Calculated properties

| Crystal | Space group | System | Functional | Remark | Result | observed |
|---|---|---|---|---|---|---|
| rhombohedral ThTaC2 | R-3m | spin-restricted | DFT-r2SCAN | - | formation enthalpy -0.48 eV atom⁻¹ | - |
| tetragonal NiZnGa4 | I4/mcm | - | RPBE | on (110) | electrochemical double layer capacitance per unit area at the RPBE level 16.6 μF/cm²; zero-charge potential calculated with the RPBE functional -0.59 V | - |
| pyrochlore Y2Mn2O7 | - | - | DFT-r2SCAN | - | lowest optical phonon frequency at Γ 70 cm-1 | - |
| HfCuGe | Pnma | - | DFT-r2SCAN | - | magnetic moment 0.00 μB/atom | - |
| LiCrGeO4 | P4322 | (110) surface | r²SCAN+U+rVV10 | - | semi-local DFT ionization potential (IP) 6.07 eV; semi-local DFT electron affinity (EA) 2.29 eV | - |
| rhombohedral Ba16CrGe16Si15 | R3 | - | DFT-r2SCAN | - | volumetric mass density 4.95 g/cm³; decomposition energy (negative if stable) 70 meV per atom; cohesive energy (E_coh) 3.98 eV atom⁻¹; density of states at the Fermi energy 0.15 per eV per atom | - |
| hexagonal K6Na3AlSb4(10-12) | P6_3/mmc | - | r²SCAN+rVV10 | - | γ_surf 0.39 J/m^2 | - |
| perrierite-type Sr4Ti5Si4O22 | C2/m | - | r²SCAN+U | - | shear elastic modulus 64 GPa; Young's modulus E 166 GPa | - |
| tetragonal Hf4Co4Ge7 | I4/mmm | - | DFT-r2SCAN | - | magnetic moment 0.00 μB/atom | - |
| Mg2TaN3 | Cmc21 | - | DFT-HSE06 | - | magnetic moment 0.00 μB/atom | - |
| Mn2VGa | Fm-3m | - | DFT-r2SCAN | - | maximum local moment m_max 3.39 Bohr magnetons; spontaneous magnetization 0.93 T; absolute DOS spin polarization at EF 6 % | ordered moment -1.28 μB (for Mn, 295 K, neutron diffraction at room temperature), saturation moment per atom 0.415 μB (L2_1) |
| trigonal Ba4Ta2O9 | P321 | - | the study of doping limits (r²SCAN, against HSE06's band edges) | - | E_pin(p-type) − E_VBM 1.25 eV | - |
| Ti3TaC2N2 | R-3m | - | DFT-r2SCAN | - | shear elastic modulus 210 GPa; Young's modulus E 508 GPa | - |
| trigonal CaLaNi2Pb2 | P-3m1 | - | DFT-r2SCAN | - | atomic volume 23.1 Å³/atom | - |
| TiPd2 | I4/mmm | (103) surface | DFT-PBEsol | - | γ_surf 1.96 J/m^2 | - |
| tetragonal LaCoSb2(101) | P4/nmm | - | DFT-r2SCAN | - | WF 4.28 eV | - |
| orthorhombic HfNb2B4(114) | Immm | - | DFT-r2SCAN | - | WF 3.73 eV | - |
| orthorhombic La2IrGa(010) | Amm2 | - | DFT-r2SCAN | - | γ_surf 0.93 J/m^2 | - |
| orthorhombic Y4C5 | Pbam | - | a learned potential, on slabs that it relaxed and DFT didn't | - | Wulff-averaged surface energy from slabs optimized by a machine learning interatomic potential without DFT relaxation 1.41 J/m^2; relative area of the predominant {hkl} family on the equilibrium crystal shape (ECS), from MLIP-optimized slabs without DFT reoptimization 34 %; equilibrium crystal shape (ECS) flatness (slabs relaxed by ML potential, not DFT) 1.29; Wulff shape elongation (MLIP-relaxed slabs, no DFT relaxation) 1.12; Wulff shape sphericity (MLIP-relaxed slabs, no DFT relaxation) 0.92 | - |
| triclinic Pd15VSe32 | P-1 | - | DFT-r2SCAN | - | calculated energy gap 0.11 eV | - |
| tetragonal ordered Mg0.5Cd0.25Zn0.25Se | I-42m | - | r²SCAN+rVV10 | - | shear elastic modulus 19 GPa; Young's modulus E 50 GPa | - |
| Zn3TeSe2 | Cc | - | HSE06+D3 | - | calculated energy gap 2.34 eV | - |
| rhombohedral Ra4SrHf5O15 | R-3m | - | DFT-r2SCAN | - | magnetic moment 0.00 μB/atom | - |
| tetragonal Sc2Rh(001) | I4/mmm | - | DFT-r2SCAN | - | WF 3.56 eV | - |